Co2ZrSb2 (space group I4/mmm, no. 139)
functional: MACE-MPA-0 (machine-learned potential)
remark: doubtful: it relaxed to a cell whose proportions differ from the given one's by over 8%
mean atomic volume: 17.7 Å³ per atom

BaThRbCsS4 (space group P2/m, no. 10)
functional: mBEEF
mean atomic volume: 33.5 Å³ per atom

Ga2Cu2ScCa (space group P-3m1, no. 164)
functional: SevenNet-0 (machine-learned potential)
mean atomic volume: 18.9 Å³ per atom

ZnPtHfMg (space group F-43m, no. 216)
functional: optB86b-vdW
mean atomic volume: 16.9 Å³ per atom

ZnCdMg2Te4 (space group Pmm2, no. 25)
functional: DFT (r2SCAN)
mean atomic volume: 32.8 Å³ per atom

In3MgBa (space group I-4m2, no. 119)
functional: DFT (r2SCAN)
mean atomic volume: 29.5 Å³ per atom

GaVTa (space group Imma, no. 74), +1% (100) biaxial strain
functional: DFT (r2SCAN)
mean atomic volume: 15.3 Å³ per atom

Rh3YB2 (space group P6/mmm, no. 191)
functional: SOGGA
mean atomic volume: 12.8 Å³ per atom

NaBaAs (space group F-43m)
functional: DFT (PBEsol)
mean atomic volume: 33.8 Å³ per atom

Na2SrPbI6 (space group R3)
functional: DFT (r2SCAN)
mean atomic volume: 42.1 Å³ per atom

CsAuF6 (space group R-3m), -1% biaxial strain in the (0001) plane
functional: DFT (r2SCAN)
mean atomic volume: 18.3 Å³ per atom

wurtzite-stannite Cu2MgSiS4
functional: SevenNet-l3i5 (machine-learned potential)
mean atomic volume: 19.0 Å³ per atom
measured: volume 18.83 Å³/atom (293 K, diffraction)

CuRhIr2 (space group P4mm, no. 99)
functional: WC
mean atomic volume: 13.5 Å³ per atom

WScMg2O6 (space group R3, no. 146)
functional: hybrid DFT (HSE06)
mean atomic volume: 10.8 Å³ per atom

NbCrBa2O6 (space group Fm-3m, no. 225)
functional: HISS
remark: not the ground state
mean atomic volume: 12.8 Å³ per atom

ZnAsSe2S (space group P-1, no. 2)
functional: r2SCAN+D4
mean atomic volume: 22.9 Å³ per atom